Simulation summary

DFT (PBEsol) gives CoNiB2 [C2/m] an a-axis length of 7.217 angstrom, a b-axis length of 2.867 angstrom and a lattice constant c of 5.960 angstrom.
DFT (PBE) predicts that the intermetallic MoIr3(111) surface [Pm-3m] (thickness t = 6.7 Å) has a work function Φ of 5.4 eV.
WC predicts that infinite-layer CaCuO2 has a D(E) averaged from about 0.4 eV below to about 0.4 eV above E_F of 0.202 states/eV per atom.
DFT (PBEsol) predicts that intermetallic LiPdAl2 [Fm-3m] has a D(E) averaged from about 0.4 eV below to about 0.4 eV above E_F of 0.225 states/eV per atom.
rVV10 gives neutral H at an interstitial site (H_i) in indium arsenide InAs [P3m1] (biaxially strained by +2% in the (0001) plane, supercell of 36 atoms, indium-rich) (remark: doubtful: it includes the strain energy of another functional's geometry) a ΔE_f of 1.2 eV.
DFT (PBEsol) gives the titanium niobium carbide TiNb2C3 [Immm] an E_f of -0.8 eV/atom.
HSE06@PBE predicts that the HT-clinoenstatite MgSiO3(001) surface (thickness t = 4.9 Å) has a calculated band gap of 5.1 eV. Measurements on bulk MgSiO3 (enstatite, Pbca) find a band gap of 8.8 eV (300 K, normal-incidence specular reflectance).
PET-OMAD-S (machine-learned potential) gives a neutral Ge-site vacancy (V_Ge) (site 2 of 3) in Ge3Si11 [Cm] (Ge-rich case, periodic cell with 56 atoms) a ΔE_f of 2.8 eV.
hybrid DFT (HSE06) gives a neutral As-site vacancy (V_As) (site 2 of 2) in In3PAs2 [P3m1] (24 atoms per supercell) a calculated largest energy gap near the Fermi level of 0.271 eV and a calculated HOMO-LUMO gap of 0.000 eV. Experimentally, undoped In3PAs2 (alloy, F-43m) has a band gap of 0.7 eV (0 K, transmission edge and photoluminescence).
DFT (PBE) gives the alpha-PbO2-type SnO2(001) surface [Pbcn] (thickness t = 7.9 Å) (remark: doubtful: it includes the strain energy of another functional's geometry) a specific surface energy of 1.3 J m-2.
DFT (PBE) predicts that the (010) surface of Ta3CN2 [Amm2] (13.5 Å film) (remark: doubtful: it includes the strain energy of another functional's geometry) has a specific surface energy of 3.5 J m-2.
BLYP gives the ordered Ba0.5Ca0.5Si2(110) surface [C222_1] (thickness t = 19.5 Å) a D(E) averaged from about 0.2 eV below to about 0.2 eV above E_F of 0.239 states/eV per atom.
DFT (PBEsol) gives the (11-20) surface of Si2GeSn [R3m] (8.1 Å film, hydrogen-capped) a film thickness t between the outermost non-hydrogen atom centers of 6.420 angstrom and a shortest distance between non-H atoms of 2.364 angstrom.
DFT (PBE) gives the InGa5P3As3(10-10) surface [P31m] (thickness t = 12.0 Å) an average nearest-neighbor distance of 2.407 angstrom, a slab thickness d between the centres of the outermost atoms of 11.02 angstrom and a minimum nearest-neighbour distance of 2.328 angstrom.
PET-OMat-S (machine-learned potential) predicts that Ta4Nb2CN2 [C2] has a polycrystalline shear modulus in the Voigt-Reuss-Hill approximation of 106.3 GPa, a Young's modulus E in the Hill approximation of 280.4 GPa, a maximum zone-centre vibrational frequency of the computational cell of 670.2 cm-1, an enthalpy of mixing ΔH_mix from the P-31m end members Ta6CN2 and Nb6CN2 of 1.059 meV atom⁻¹, a Hill-averaged Poisson ratio of 0.319 and an aggregate compressional wave velocity V_P of 5.603 km s⁻¹.
DFT (PBE) gives a thin film exposing the (100) face of intermetallic Zr2Zn (thickness ≈ 8 Å) a calculated band gap of 0.0 eV.